Computed values

According to HSE12s, a neutral Zr-on-Te antisite defect in a sheet of ZrTe (supercell of 36 atoms) has a maximum local spin moment of 0.274 μB.

According to HLE16, Ni3V2O8 (space group Cmce) has a maximum local spin moment of 1.467 μB. As measured, it has an ordered moment of 2.28 μB (single crystal, for Ni, 0.1 K, single-crystal neutron diffraction).

At the DFT (PBEsol) level, a Fe-for-Mn substitution in PdBi₂MnO₆ (space group No. 146) (substitution level 1/4) (remark: not the ground state) shows a maximum local spin moment of 2.194 μB.

According to DFT (PBEsol), AgCuAsO₄ (space group No. 82) has a maximum local spin moment of 0.496 μB.

At the DFT (r2SCAN) level, a neutral In vacancy in InAsO₄ (space group No. 63) (supercell of 36 atoms) shows a maximum local spin moment of 0.697 μB.

According to r2SCAN+D4, CuSeO4 (space group C2/c) has a maximum local spin moment of 0.697 μB. In the lab, CuSeO4 (Pnma) shows an ordered moment of 0.9 μB (for Cu, 7.2 K).

According to AM05, a neutral In vacancy (site 5 of 8) in In₈P₃As₅ (space group No. 160) (supercell of 48 atoms) has a maximum local spin moment of 0.143 μB.

According to DFT (PBEsol), rutile NiF2 (space group P42/mnm) has a maximum local spin moment of 1.596 μB. In experiments on NiF2 (P42/mnm), the ordered moment is 2 μB (tetragonal, for Ni, 23 K).

According to optB88-vdW, a (010)-oriented BaCuCrTe₃ surface (space group No. 11) (10.5 Å thick layer) has a maximum local spin moment of 3.484 μB.

At the HSE12s level, Zr₆CrN₇ (space group No. 166) shows a maximum local spin moment of 2.636 μB.

According to Hartree-Fock, Rb2CuCl2Br2 (space group P21/c) (remark: doubtful) has a maximum local spin moment of 0.936 μB.

At the DFT (r2SCAN) level, a neutral Ta vacancy in TaNO (space group No. 109) (supercell of 30 atoms) (remark: doubtful) shows a maximum local spin moment of 1.486 μB.